Calculated properties

Mg4IrPdIn2 [P-6m2, No. 187] / r2SCAN+rVV10 / volume: 19.3 Å³ per atom
NaZr2BiTe2 [R-3m, No. 166], under 4.5 GPa pressure / PET-OMAD-S (machine-learned potential) (remark: doubtful: it relaxed to a cell whose proportions differ from the given one's by over 8%) / lowest optical phonon at the zone centre (negative if imaginary): 71.27 cm⁻¹
RbKPdBr4 [Pmmm, No. 47], under 6 GPa pressure / HSE06 / volume: 28.1 Å³ per atom
RbK2H3 [Immm] / r2SCAN / theoretical smallest direct gap: 3.189 eV
NbO-type WN, under biaxial strain of -1% in the (001) plane / OFR2 / volume: 11.3 Å³ per atom [measured: unstrained WN (P-6m2): volume = 10.23 Å³/atom (diffraction)]
Al2Ga3N3O3 [Pmm2] / r2SCAN+D3(BJ) / highest zone-centre vibration of the computed cell: 883.8 cm⁻¹ / energy of mixing from Al5N3O3 and Ga5N3O3 in the Pmm2 structure: 24.52 meV/atom
YTi2Mn3 [P4/mmm, No. 123] / PBEsol (remark: without LO-TO splitting) / top optical phonon: 248 cm⁻¹
antiperovskite La3InO [Pm-3m, No. 221], +2.25% strain applied along the [110] axis / SevenNet-l3i5 (machine-learned potential) (remark: without LO-TO splitting) / top optical phonon: 267 cm⁻¹
AuAlSeTe [I212121, No. 24] / r2SCAN (remark: doubtful) / mean electronic relative permittivity: 9.134 / long-wavelength refractive index (mean over directions): 3.022
Cs2TaOI4Br [I4mm] / r2SCAN+D3(BJ)-ATM (remark: doubtful) / hole mass (harmonic mean over directions): 0.761 m_e
wolframite-type InVO4 [P2/c], -0.75% biaxial strain in the (100) plane / HSE12s / theoretical band gap: 3.38 eV
LuCoF6 [R-3, No. 148] / r2SCAN / net moment: 0.50 μB per atom
NbCu2 [P6/mmm, No. 191] / HSE06 / energy of formation: 0.02 eV per atom
B3As2Sb [I-4m2, No. 119], under biaxial strain of -2% in the (001) plane / PBEsol on HSE06 bands + spin-orbit coupling / electron mobility at 300 K (mean over directions): 1237 cm²/(V s) / electron mobility at 300 K (in the strained plane, on average): 969.3 cm²/(V s) / electron mobility at 300 K (normal to the strained plane): 1772 cm²/(V s) / hole mobility at 300 K (mean over directions): 6068 cm²/(V s) / hole mobility at 300 K (in the strained plane, on average): 5490 cm²/(V s) / hole mobility at 300 K (normal to the strained plane): 7226 cm²/(V s)
TaPt2 [Immm], at 12 GPa / PBEsol / volume: 15.0 Å³ per atom [measured: TaPt2 (Cmcm) at ambient pressure: volume = 15.90 Å³/atom (diffraction)]
AlAsSe3 [C2/m, No. 12] / rVV10 (remark: without LO-TO splitting) / top optical phonon: 364 cm⁻¹
SrIn2SnO6 [R-3] / HSE06 / theoretical band gap: 3.90 eV
Au3GaSb2 [I4/mmm, No. 139] / SG4 / energy of formation: -0.03 eV per atom
tetragonal YNbO4 [I41/a, No. 88] / r2SCAN / theoretical band gap: 4.36 eV [measured: YNbO4 (monoclinic fergusonite, C2/c): band gap = 4.55 eV (powder, UV-vis diffuse reflectance)]
BaAcGaO4 [I4mm, No. 107] / r2SCAN / static permittivity: 24.7
Sr2SiF8 [C2/m], +2% uniaxial strain along [001] / r2SCANh / theoretical smallest direct gap: 8.605 eV / energy relative to the unstrained cell: 1.976 meV/atom / uniaxial stress, positive in tension: 2.215 GPa
Sr4ZnCdP2As2 [Pm, No. 6] / MACE-MPA-0 (machine-learned potential) / bulk modulus: 34 GPa
Na3WO3F3 [R3, No. 146] / evGW0@r2SCAN / theoretical band gap: 8.30 eV
8H-SiC [P63mc, No. 186], +1.5% strain applied along the [0001] axis / r2SCAN / lattice constant a: 3.075 Å / lattice constant c: 20.43 Å / density: 3.184 g/cm³ / mean distance to the nearest neighbour: 1.888 Å / shortest distance from C to its first shell of neighbours: 1.888 Å / longest distance from C to its first shell of neighbours: 1.915 Å [measured: unstrained SiC (8H, P63mc): a = 3.078, c = 20.108 Å; unstrained SiC (α (6H), P63mc): density = 3.2 g/cm³]